Crystal, Symmetry, System, Method, Remark, Result, measured
In4BP5, I-4m2, -, EV93, -, calculated minimum direct energy gap 0.536 eV, -
tetragonal Cu2ZnGeTe4, I-42m, -, r2SCAN, without LO-TO splitting, highest-frequency Γ mode without LO–TO splitting 223 cm^-1, -
monoclinic Sn2Sb2Se5, Cm, -, MACE-MPA-0 (machine-learned potential), -, ΔE_f -0.31 eV per atom, "Sn2Sb2Se5 (phase not stated): formation enthalpy = -338.6 kJ/mol (298 K, EMF)"
BaTcN3, Cmcm, -, HISS+SOC, -, calculated energy band gap 0.00 eV, -
hexagonal Ti4In3, P6/mmm, -, PBEsol, -, density of electronic states g(E) within roughly 0.2 eV on either side of the Fermi level 0.537 states/eV per atom; isotropic shear modulus μ (Hill approximation) 73.90 GPa; modulus of elasticity (Hill average) 180.6 GPa; elastic modulus C11 206.7 GPa; elastic modulus C12 58.91 GPa; elastic modulus C13 57.93 GPa, -
rhombohedral ordered In0.75Al0.25N, R3m, -, PBEsol, -, ΔE_f -0.27 eV per atom, -
tetragonal CsLiMnTe2, I-4m2, -, HSE06, not the ground state, ΔE_f -1.11 eV per atom, -
rhombohedral Cd3HgS2Se2, R3m, "[0001], [11-20] shear strain component = +1.12%", Stillinger-Weber (force field), -, min. optical phonon freq. at Γ (imag. as negative) 44.09 cm^-1, -
rhombohedral MgLu2SiO6, R-3, -, PBEsol, doubtful, harmonic average of the effective mass of holes over crystal directions 2.177 mₑ, -
trigonal Sc2HfIr2, P-3m1, -, BLYP, -, average volume per atom 20.6 Å^3/atom, -
corundum-type In2S3, -, -, r2SCAN, without LO-TO splitting, highest-frequency Γ mode without LO–TO splitting 341 cm^-1, "In2S3 (tetragonal defect spinel, I41/amd): highest zone-centre phonon = 367 cm⁻¹ (Raman scattering)"
monoclinic Bi2Te2O7, C2/m, +2% [100] uniaxial strain, r2SCAN, -, E_strain 2.095 meV atom⁻¹; uniaxial stress σ (positive in tension) 2.037 GPa, -